Simulation summary

formula & space group & system & method & remark & result & expt. \\
\hline
Zn2HgTe3 & Imm2 & - & PET-OMat-S (machine-learned potential) & - & polycrystalline shear modulus in the Voigt-Reuss-Hill approximation 18.65 GPa; VRH Young's modulus 48.20 GPa; Poisson's ratio (Voigt–Reuss–Hill average) 0.292; polycrystalline longitudinal elastic wave velocity v$_l$ 3.196 km s⁻¹; speed of sound (shear waves, polycrystal) 1.731 km s⁻¹; Θ$_D$ (elastic) 181.6 K & - \\
TaHfMoC3 & P3m1 & - & PBE & - & mass per unit volume 12.01 g/cm^3; average nearest-neighbor distance 2.232 Å; lattice constant a 3.183 Å; lattice parameter c 7.743 Å; average Hf-site bond length (6 nearest neighbors) 2.288 Å & - \\
orthorhombic TaNb$_2$CN$_2$ & #44 & -2% biaxial strain in the (010) plane & PET-OMat-S (machine-learned potential) & - & strain energy per atom 18.48 meV per atom; average in-plane stress (tensile positive) -14.01 GPa & - \\
InGaMgO4 & R3m & +3% biaxial strain in the (0001) plane, other dimensions held & PBE & - & calculated energy gap 1.80 eV & - \\
trigonal W$_2$Sn$_2$S$_3$Se$_5$ & #156 & at 6 GPa & PBE+D3(BJ) & - & average volume per atom 19.2 Å^3/atom & - \\
tetragonal In$_2$NSb & #115 & - & PBE+D3 & - & lowest optical-branch frequency at the BZ center (negative for an imaginary mode) 15.65 1/cm & - \\
Sn3Pb2Si & Cm & - & r2SCAN & - & average Pb-site bond length (4 nearest neighbors) 2.913 Å & - \\
trigonal PtSTe & #156 & - & LDA & - & density of states within about 0.2 eV of the Fermi energy 0.266 states/eV per atom & - \\
tetragonal W$_3$MoO$_{12}$ & #123 & -2.4% biaxial strain in the (110) plane & r2SCAN & - & strain perpendicular to the (110) plane 1.897 % & - \\
trigonal magnesium germanium nitride (MgGeN$_2$) & #156 & - & PET-OMat-S (machine-learned potential) & without LO-TO splitting & highest-frequency Γ mode without LO–TO splitting 788 1/cm & - \\
tetragonal Na$_2$Mg$_2$CS & #99 & +0.75% biaxial strain in the (001) plane & PBEsol & - & hole effective mass (harmonic mean over directions) 0.884 m_0; strain energy per atom 0.544 meV per atom; average in-plane stress (tensile positive) 0.666 GPa & - \\
hexagonal CoAg & #187 & -2.4% uniaxial strain along [11-20] & SevenNet-0 (machine-learned potential) & - & average volume per atom 14.4 Å^3/atom & - \\
TiPb2S6 & P-3m1 & +0.75% biaxial strain in the (0001) plane & PBE0 & doubtful: the step to a band edge, which was taken from another method's bands, may not hold here & calculated energy gap 1.26 eV & - \\
In2GaAlN4 & P3m1 & - & PET-MAD-S 1.6 (machine-learned potential) & - & average volume per atom 13.2 Å^3/atom & - \\
In3GaSe2S2 & R3m & +2.4% biaxial strain in the (0001) plane & PBEsol+D3(BJ) & - & calculated energy gap 0.26 eV & - \\
triclinic Al$_2$Ge$_4$O$_{11}$ & #2 & - & MACE-MPA-0+D3(BJ) (machine-learned potential) & - & compression modulus 47 GPa & - \\
orthorhombic MgCd$_2$S$_3$ & #44 & - & PBEsol+D3(BJ) & - & hole effective mass (harmonic mean over directions) 0.435 m_0 & - \\
wurtzite gallium(III) antimonide & #186 & - & PET-OMat-S (machine-learned potential) & - & elastic tensor component C$_{44}$ 23.52 GPa; Poisson's ratio (Voigt–Reuss–Hill average) 0.241; theoretical Vickers hardness (H$_v$, empirical model) 4.115 GPa; polycrystalline longitudinal elastic wave velocity v$_l$ 3.885 km s⁻¹; speed of sound (shear waves, polycrystal) 2.269 km s⁻¹; Θ$_D$ (elastic) 241.0 K & GaSb (F-43m): Knoop hardness = 4.5 GPa, longitudinal speed of sound = 4.26 km/s (298 K), transverse speed of sound = 2.52 km/s, Debye temperature = 265 K (bulk value); GaSb (sphalerite, F-43m): Poisson's ratio = 0.3 \\
ZrMoN2 & P-3m1 & +1% uniaxial strain along [0001] & PBEsol & - & lattice constant a 2.929 Å; lattice parameter c 5.869 Å; mass per unit volume 8.193 g/cm^3; average nearest-neighbor distance 2.211 Å; distance from zirconium to the closest atom in its first coordination shell 2.298 Å; largest Zr–ligand distance in the first coordination shell 2.298 Å & - \\
tetragonal Rb$_2$Mn$_4$O$_9$ & #84 & - & r2SCAN & - & largest local spin magnetic moment μ$_{spin}$ 2.740 μ_B & - \\
hexagonal RuWCN & #187 & - & PET-OMat-S (machine-learned potential) & - & lowest optical-branch frequency at the BZ center (negative for an imaginary mode) -168.8 1/cm & - \\
trigonal MgCdZn$_2$O$_4$ & #156 & at 8 GPa & LDA & - & lattice constant a 3.207 Å; lattice parameter c 10.60 Å; mass per unit volume 5.828 g/cm^3; average nearest-neighbor distance 1.937 Å; distance from oxygen to the closest atom in its first coordination shell 1.899 Å; largest O–ligand distance in the first coordination shell 2.140 Å & - \\
hexagonal ferrous telluride & - & started as Pnma & PBEsol & - & enthalpy of formation -0.02 eV per atom & - \\
rhombohedral Cs$_2$LiLuCl$_6$ & #166 & - & mBJ & - & average electron effective mass 1.61 m_0 & - \\